{"formula": "Bi4Si3O12 (bismuth orthosilicate)", "sg": "I-43d", "case": "Nb at the Bi position (Nb_{Bi}), 1 in 8", "xc": "HSE", "computed widest band gap in the vicinity of the Fermi level [eV]": 2.511, "computed ε(lowest unoccupied) − ε(highest occupied) [eV]": 1.823, "M_tot per cell [μ_B]": 2, "max. atomic spin moment ms [μ_B]": 1.501, "observed": "undoped Bi4Si3O12 (I-43d): optical gap = 4.35 eV (single crystal, transmission cut-off wavelength)"}
{"formula": "Se2Te", "sg": "C2", "xc": "SCAN+rVV10", "remark": "doubtful: it relaxed to a cell whose proportions differ from the given one's by over 8%", "directional harmonic mean hole mass ⟨1/mh*⟩⁻¹ [m0]": 0.241}
{"formula": "Y4SiGeS2", "sg": "I-4m2", "case": "(100) surface, 14.1 Å film", "xc": "HSE03", "remark": "doubtful: it includes the strain energy of another functional's geometry", "E_surf [J m-2]": 0.75}
{"formula": "Cu3AgHf2P4", "sg": "Cm", "xc": "HSE", "remark": "doubtful: it includes the strain energy of another functional's geometry", "heat of formation [eV atom⁻¹]": -0.63}
{"formula": "Fr2CdSe2", "sg": "Ibam", "xc": "r²SCAN", "cell length a [Å]": 7.759, "b-axis lattice constant [Å]": 14.86, "cell length c [Å]": 7.061}
{"formula": "In4MgS8Sn", "sg": "R3m", "case": "Pb at the In position (Pb_{In}) (6-fold site), 1 in 8", "xc": "r²SCAN", "substitution energy [eV]": 0.57}
{"formula": "CoCu2Hf2IrSc2", "sg": "P-4m2", "xc": "PET-OMat-S (machine-learned potential)", "volume [Å^3/atom]": 16.7}
{"formula": "chalcopyrite-type zinc tin antimonide", "case": "Si at the Zn position (Si_{Zn}), 1 in 8", "xc": "vdW-DF2", "remark": "doubtful", "M_tot per cell [μ_B]": 0.433, "max. atomic spin moment ms [μ_B]": 0.019}